[DD-RSH-CAM] GeBr3 in R-3: computed lowest direct bandgap = 5.548 eV
[HSE06] ordered Hf0.5Ti0.5O2 in Cmmm: bulk modulus B0 = 240 GPa; vs experimental value: Hf0.5Ti0.5O2 (columbite-type (alpha-PbO2), disordered cations, Pbcn): bulk modulus 147 GPa (ceramic, 300 K, high-pressure x-ray diffraction)
[DD-PBE0] double perovskite MgLa2GeO6, (0001) plane strained biaxially by -3%, remaining dimensions unchanged: computed bandgap energy = 6.32 eV
[r2SCAN] ordered Ba1.5Sr0.5GeO3 in P-3m1, (10-10) in-plane biaxial strain of +1%: reciprocal of the direction-averaged inverse hole effective mass = 1.028 m_e, strain energy = 1.175 meV atom⁻¹, ⟨σ∥⟩ (tension positive) = 1.027 GPa